| Compound | Symmetry | Case | Method | Remark | Average volume per atom [Å3/atom] | experiment |
|---|---|---|---|---|---|---|
| Pb2SSe2Sn | Immm, No. 71 | -1.5% uniaxial strain along [100] | DFT (PBE) | - | 28.5 | - |
| Ca3O5Zn2 | R-3m, No. 166 | - | rigid-ion Morse (force field) | - | 11.7 | - |
| NaPPdSe4 | I4/mcm, No. 140 | -1% biaxial strain in the (100) plane | PET-OMAD-S (machine-learned potential) | - | 25.5 | - |
| AsSbSeTe2 | Imm2, No. 44 | - | DFT (PBEsol) | - | 26.6 | - |
| Si11Sn | P3m1, No. 156 | - | SevenNet-l3i5 (machine-learned potential) | - | 21.5 | - |
| In | I41/amd, No. 141 | - | r2SCAN meta-GGA | - | 27.4 | In (I4/mmm): volume 26.14 Å³/atom (diffraction) |
| Cu7Mo6 | R-3m, No. 166 | - | DFT-LDA | - | 12.7 | - |
| Cu2O6SnTi | R3, No. 146 | - | SevenNet-0 (machine-learned potential) | - | 11.3 | - |
| FePt2 | I4/mmm, No. 139 | - | PET-OMat-S (machine-learned potential) | - | 14.5 | - |
| MgTe3Zn2 | P3m1, No. 156 | - | DFT (PBEsol) | - | 29.7 | - |
| C5Nb2Ta3 | Cm, No. 8 | +1.5% uniaxial strain along [001] | DFT (PBEsol) | - | 11.4 | - |
| AlB3N4 | C2/m, No. 12 | at 2 GPa | GFN1-xTB (tight binding) | doubtful: it relaxed to a cell whose proportions differ from the given one's by over 8% | 10.0 | - |
| AsFRb4 | R-3m, No. 166 | - | SevenNet-0 (machine-learned potential) | - | 34.4 | - |
| Ga6InSb7 | Imm2, No. 44 | -0.75% uniaxial strain along [010] | DFT (PBEsol) | - | 29.3 | - |
| AsIn2Sb | P3m1, No. 156 | - | RPBE | - | 33.8 | - |
| InO3Sc | R3c, No. 161 | -4.5% biaxial strain in the (0001) plane | DFT-LDA | - | 11.4 | - |
| tetragonal As2BaFe2 | - | -1.2% biaxial strain in the (001) plane | MACE-MPA-0 (machine-learned potential) | - | 19.5 | unstrained As2BaFe2 (I4/mmm): volume 20.43 Å³/atom (293 K, diffraction) |
| S2Se2TaW | P3m1, No. 156 | -1.2% uniaxial strain along [1-100] | PBE+D3(BJ) | - | 19.2 | - |
| Co2Zr | Fd-3m, No. 227 | - | DFT-LDA | - | 12.7 | volume 13.89 Å³/atom (diffraction) |
| MgS2Sn | P4/nmm, No. 129 | at 6 GPa | r2SCAN+rVV10 | - | 21.0 | - |
| Al3As2P | P3m1, No. 156 | - | PET-OMAD-S (machine-learned potential) | - | 22.0 | - |
| wurtzite SZn | P63mc, No. 186 | +3% uniaxial strain along [1-100] | Stillinger-Weber (force field) | - | 19.9 | unstrained SZn (P63mc): volume 19.81 Å³/atom (diffraction) |
| BO4Sb | P6422, No. 181 | - | revTPSS | - | 14.8 | - |
| Ag | Fm-3m | at 9 GPa | rSCAN | - | 16.1 | Ag (Fm-3m) at ambient pressure: volume 16.87 Å³/atom (diffraction) |